{"compound": "MgPdAu6", "space_group": "#225", "method": "DFT-r2SCAN", "ΔEf [eV atom⁻¹]": -0.23}
{"compound": "Co2Zn", "space_group": "Cmcm", "method": "DFT-r2SCAN", "ΔEf [eV atom⁻¹]": 0.07}
{"compound": "hexagonal Ni3Sn", "method": "DFT-r2SCAN", "ΔEf [eV atom⁻¹]": -0.13, "measured": "formation enthalpy = -93.8 kJ/mol"}
{"compound": "Na2NbSi4O11", "space_group": "#87", "method": "DFT-r2SCAN", "ΔEf [eV atom⁻¹]": -2.83}